Formula  Space group  System  Method  Remark  Result  experimental value
Y2CN3Br  Cmmm  Ge_N center (next to 4 Y), substituted fraction x = 1/12  DFT-PBEsol  doubtful: it includes the strain energy of another functional's geometry  substitutional energy 6.55 eV  -
paraguanajuatite (bismuth triselenide)  -  2D sheet, 3L  HSE06@PBE  -  calculated VBM–CBM gap 0.71 eV  Bi2Se3 (tetradymite-type, 6 quintuple layers, R-3m): optical gap 0.5 eV (few layers, film, 6 layers, optical absorption)
TiMo3C2N2  P-3m1  (11-20) surface, 4.3 Å film  DFT-r2SCAN  -  vacuum work function 3.86 eV  -
Nb2WMoSe8  Pmm2  neutral Se vacancy (next to 2 Mo and 1 Nb), 24-atom cell  optB88-vdW  doubtful: the cells may differ in a second way, such as a distortion that only some of them made, so their differences needn't come from the stated change  density of states N(E) averaged over approximately EF ± 0.4 eV 0.436 states/eV per atom  -
Ni3Al4(001) surface  C2/m  slab thickness = 18.6 Å  DFT (LDA)  -  vacuum work function 4.99 eV  -
Hg2SeTe(110) surface  Pmc21  slab thickness = 3.9 Å  DFT (LDA)  doubtful: it includes the strain energy of another functional's geometry  surface formation energy 0.22 J m-2  -
Pt4SiGe3  Pm  -  DFT-PBE  -  average nearest-neighbor distance around Si (CN = 8) 2.672 Å; average nearest-neighbor distance around Ge (CN = 8) 2.717 Å  -
zinc-blende beryllium selenide  -  -  GFN1-xTB (tight binding)  -  volume 17.0 Å3/atom  -
CoNiSi4(101) surface  P4/mmm  slab thickness = 12.3 Å  DFT-PBEsol  -  average nearest-neighbour interatomic distance 2.285 Å; geometric slab thickness excluding atomic radii 10.65 Å; shortest nearest-neighbor distance 2.252 Å  -
HfNb2CN2  Immm  -  PET-OMat-S (machine-learned potential)  -  heat of formation -1.09 eV per atom  -
TiClF  P63/mmc  (11-20) surface, 8.1 Å film  DFT (LDA)  -  largest local spin magnetic moment μ_spin 0.582 μ_B  -
fcc palladium(111) surface  -  slab thickness = 9.0 Å  DFT-PBE  -  surface formation energy 1.38 J m-2  Pd (fcc, Fm-3m): mean surface energy 2.1 J/m²
2H-tungsten disulphide  -  2D sheet, 3L  LAK  -  conduction band minimum below the vacuum level 3.99 eV  WS2 (R3m): electron affinity 3.62 eV (film, 1 layer, inverse photoemission with UPS)
CsCl-type LiPb(110) surface  -  slab thickness = 5.0 Å  revPBE  doubtful: it includes the strain energy of another functional's geometry  surface formation energy 0.36 J m-2  -
B20 nickel monosilicide(001) surface  -  slab thickness = 6.7 Å  DFT-PBE  doubtful: it includes the strain energy of another functional's geometry  surface formation energy 0.84 J m-2  -
pyrite-type palladium diselenide(010) surface  -  slab thickness = 6.3 Å  DFT-PBE  -  density of states N(E) averaged over approximately EF ± 0.2 eV 0.249 states/eV per atom  -
GaAlN2  -  film, in (11-20) orientation,, film thickness ~8 Å  PW91  -  conduction band minimum below the vacuum level 3.57 eV  -
InAlO3  R3c  -  DFT-PBE  -  bulk modulus B 167 GPa  -
ZrSnS2Se2  P2/m  -  LDA (VWN)  doubtful  density of states N(E) averaged over approximately EF ± 0.2 eV 0.185 states/eV per atom  -
GaAlPSb  P3m1  (11-20) surface, 8.2 Å film  DFT-HSE06  -  conduction band minimum below the vacuum level 3.59 eV  -
RbGaF4  I-4m2  -  DFT (LDA)  -  heat of formation -2.78 eV per atom  -
Cd3Hg2SeTe4(100) surface  I-4m2  slab thickness = 9.3 Å  WC  -  VBM depth below vacuum 5.17 eV  -
zinc metasilicate(100) surface  C2/m  slab thickness = 5.9 Å  SevenNet-0 (machine-learned potential)  -  surface formation energy 0.62 J m-2  -
WMoSi4(110) surface  Cmme  slab thickness = 7.8 Å  WC  doubtful: it includes the strain energy of another functional's geometry  surface formation energy 2.82 J m-2  -